1. SnSSe (P2_1/m): PBE+D3 calculated energy band gap 0.6 eV [measured: SnSSe (alloy, P-3m1): band gap = 1.59 eV (nanostructure, diffuse reflectance)]
2. Sr2ZrSnO6 (I4/m): LDA (VWN) calculated energy band gap 4.0 eV
3. NbWV2O8 (Cmm2), +2.4% biaxial strain in the (100) plane: WC calculated energy band gap 0.0 eV
4. LiBiZr2Se6 (Pmm2), at 0.5 GPa: GLLB-SC calculated energy band gap 1.2 eV
5. BAlNSb (Pmc2_1): RPBE calculated energy band gap 0.0 eV
6. Sn2GeS6, 2D slab, on the lattice of Sn2GeSe6: HSE06 calculated energy band gap 2.2 eV
7. ordered Ge0.125Si0.875 (R3m), -1.6% biaxial strain in the (0001) plane: AM05 calculated energy band gap 0.3 eV
8. ordered Zr0.25Ti0.75O2 (P1), on the lattice of Hf3ZrO8: HSEsol calculated energy band gap 4.0 eV
9. ordered Na0.8Li0.2Br (I4/mmm), +1% uniaxial strain along [001]: RPBE+D3 calculated energy band gap 4.3 eV
10. demicheleite-(Br) (BiSBr) (Pnma): r²SCAN+D3(BJ) calculated energy band gap 2.3 eV [measured: band gap = 1.88 eV (SbSI type)]
11. Al2B3P5 (R3m): r²SCAN calculated energy band gap 0.6 eV
12. rock-salt TaC, -1.6% biaxial strain in the (001) plane: WC calculated energy band gap 0.0 eV